{"compound": "Hf2VS6", "space_group": "C2/m", "system": "+3.6% biaxial strain in the (010) plane", "method": "PBE+D3(BJ)", "net magnetic moment [μB per atom]": 0.1}
{"compound": "eta-AuSn4", "space_group": "Ccce", "system": "-1.5% biaxial strain in the (001) plane", "method": "DFT-PBEsol", "volume [Å³ per atom]": 24, "experimental value": "unstrained AuSn4 (Aea2): volume 24.84 Å³/atom (diffraction)"}
{"compound": "Mo2S2SeTe", "space_group": "P3m1", "system": "-0.5% biaxial strain in the (0001) plane", "method": "PBE+rVV10L", "hole mass (harmonic mean over directions) [m_e]": 1.218, "energy relative to the unstrained cell [meV/atom]": 0.752, "mean in-plane stress, positive in tension [GPa]": -1.109}
{"compound": "strontium stannate (SrSnO3)", "space_group": "P63mc", "method": "PBEsol+D3(BJ)", "mean electron effective mass [electron masses]": 0.36}
{"compound": "WNi2Cu", "space_group": "Fm-3m", "method": "EAM (force field)", "volume [Å³ per atom]": 13}
{"compound": "ScPt", "space_group": "Pm-3m", "system": "on the lattice of ScRu", "method": "DFT-r2SCAN", "remark": "doubtful", "density of states within about 0.2 eV of the Fermi level [states/eV per atom]": 0.512}
{"compound": "Ti4HfCN4", "space_group": "R3m", "system": "-0.75% biaxial strain in the (0001) plane", "method": "PET-OMat-S (machine-learned potential)", "energy relative to the unstrained cell [meV/atom]": 1.744, "mean in-plane stress, positive in tension [GPa]": -3.676}
{"compound": "CrMnO4", "space_group": "Cmmm", "method": "DFT-PBE", "formation energy [eV per atom]": -1.9}
{"compound": "ScSnInC2", "space_group": "P-4m2", "method": "PET-OMAD-S (machine-learned potential)", "volume [Å³ per atom]": 20}
{"compound": "SRO (SrRuO3)", "space_group": "I4/mcm", "system": "+3% uniaxial strain along [110]", "method": "DFT-PBE", "volume [Å³ per atom]": 13, "experimental value": "unstrained SrRuO3 (Pnma): volume 12.08 Å³/atom (diffraction)"}
{"compound": "SnGeO4", "space_group": "Pmn21", "system": "-2.4% biaxial strain in the (001) plane", "method": "DFT-PBE", "remark": "doubtful", "energy relative to the unstrained cell [meV/atom]": 12.12}
{"compound": "AlGaAs2", "space_group": "P-4m2", "method": "DFT-PBEsol", "remark": "doubtful", "static dielectric constant": 14}